At the DFT (r2SCAN) level, Pd₆Ba₂BP [R3̄m, rhombohedral] shows a shear modulus G of 21.8 GPa, a modulus of elasticity in tension of 61.1 GPa, a ν of 0.40, a density of 8.36 g/cm³, an incompressibility K of 103 GPa and a universal anisotropic index of 0.68.

At the DFT (r2SCAN) level, PdRhY₃ [P1̄, triclinic] shows a shear modulus G of 23.2 GPa, a modulus of elasticity in tension of 63.5 GPa, a ν of 0.37, a density of 6.57 g/cm³, an incompressibility K of 79.8 GPa and a universal anisotropic index of 0.91.

According to DFT (r2SCAN), AlHfAu₂ [Fm3̄m, cubic] has a shear modulus G of 23.0 GPa, a modulus of elasticity in tension of 65.8 GPa, a ν of 0.43, a density of 14 g/cm³, an incompressibility K of 158 GPa and a universal anisotropic index of 4.0.

At the DFT (r2SCAN) level, RuNiTa₆ [Pm3̄, cubic] shows a shear modulus G of 106 GPa, a modulus of elasticity in tension of 277 GPa, a ν of 0.30, a density of 15.6 g/cm³, an incompressibility K of 229 GPa and a universal anisotropic index of 0.70.

According to r²SCAN+U, bixbyite-type iron sesquioxide has a shear modulus G of 83.2 GPa, a modulus of elasticity in tension of 219 GPa, a ν of 0.32, a density of 5.07 g/cm³, an incompressibility K of 202 GPa and a universal anisotropic index of 0.00. In the lab, Fe2O3 (R-3c) shows a Poisson's ratio of 0.311 (298 K). In the lab, Fe2O3 (hematite, R-3c) shows a Young's modulus of 200 GPa (approximate), a density of 5.26 g/cm³ (specific gravity) and a bulk modulus of 207 GPa (298 K, adiabatic, polycrystalline average). In the lab, Fe2O3 (α-alumina structure, R-3c) shows a shear modulus of 88.2 GPa (single crystal, 300 K, dislocation shear modulus from single-crystal stiffnesses, not isotropic average).

According to r²SCAN+rVV10, B2 potassium iodide has a shear modulus G of 8.8 GPa, a modulus of elasticity in tension of 22.3 GPa, a ν of 0.28, a density of 3.62 g/cm³, an incompressibility K of 16.6 GPa and a universal anisotropic index of 1.9. In experiments on KI (Pm-3m), the bulk modulus is 10.1 GPa (CsCl structure, high-pressure phase, equation-of-state fit extrapolated to zero pressure, high-pressure X-ray diffraction). In experiments on KI (Fm-3m), the Young's modulus is 14 GPa and the Poisson's ratio is 0.282 (298 K, adiabatic, Hill average of single-crystal elastic constants, ultrasonic). In experiments on KI (cubic, Fm-3m), the shear modulus is 6.2 GPa and the density is 3.12 g/cm³ (298 K).

At the DFT (r2SCAN) level, Pt₄ZrHf₃ [Pm, monoclinic] shows a shear modulus G of 56.7 GPa, a modulus of elasticity in tension of 155 GPa, a ν of 0.36, a density of 15.6 g/cm³, an incompressibility K of 184 GPa and a universal anisotropic index of 0.70.

According to r²SCAN+rVV10, C₁₅H₁₄N₂O [P1̄, triclinic] has a shear modulus G of 5.5 GPa, a modulus of elasticity in tension of 14.6 GPa, a ν of 0.32, a density of 1.39 g/cm³, an incompressibility K of 12.8 GPa and a universal anisotropic index of 2.4.

According to r²SCAN+rVV10, Ta2BSe2 [R-3m] has a shear modulus G of 43.2 GPa, a modulus of elasticity in tension of 107 GPa, a ν of 0.24, a density of 9.90 g/cm³, an incompressibility K of 50.4 GPa and a universal anisotropic index of 5.4.

At the DFT (r2SCAN) level, SnIr₅Sc₂ [Pbam, orthorhombic] shows a shear modulus G of 115 GPa, a modulus of elasticity in tension of 295 GPa, a ν of 0.28, a density of 15.4 g/cm³, an incompressibility K of 228 GPa and a universal anisotropic index of 0.43.

At the DFT (r2SCAN) level, Ga₂PdSrGe [Cmcm, orthorhombic] shows a shear modulus G of 37.5 GPa, a modulus of elasticity in tension of 96.5 GPa, a ν of 0.29, a density of 6.69 g/cm³, an incompressibility K of 75.3 GPa and a universal anisotropic index of 0.41.

At the DFT (r2SCAN) level, Rh₃TmB₂ [P6/mmm, hexagonal] shows a shear modulus G of 115 GPa, a modulus of elasticity in tension of 297 GPa, a ν of 0.29, a density of 10.7 g/cm³, an incompressibility K of 231 GPa and a universal anisotropic index of 0.21.

According to DFT (r2SCAN), FeTiAs [P6̄2m, hexagonal] has a shear modulus G of 86.9 GPa, a modulus of elasticity in tension of 219 GPa, a ν of 0.26, a density of 7.11 g/cm³, an incompressibility K of 154 GPa and a universal anisotropic index of 0.19.

At the DFT (r2SCAN) level, Rb2C2O4 [Pbam] shows a shear modulus G of 11.5 GPa, a modulus of elasticity in tension of 30.9 GPa, a ν of 0.34, a density of 3.35 g/cm³, an incompressibility K of 31.4 GPa and a universal anisotropic index of 3.0.

According to DFT (r2SCAN), PtRu₆V₅ [Immm, orthorhombic] has a shear modulus G of 98.1 GPa, a modulus of elasticity in tension of 263 GPa, a ν of 0.34, a density of 10.8 g/cm³, an incompressibility K of 274 GPa and a universal anisotropic index of 0.41.

According to r²SCAN+rVV10, Cs3Lu2Cl9 [R-3c] has a shear modulus G of 9.8 GPa, a modulus of elasticity in tension of 24.8 GPa, a ν of 0.27, a density of 4.16 g/cm³, an incompressibility K of 18.1 GPa and a universal anisotropic index of 0.18.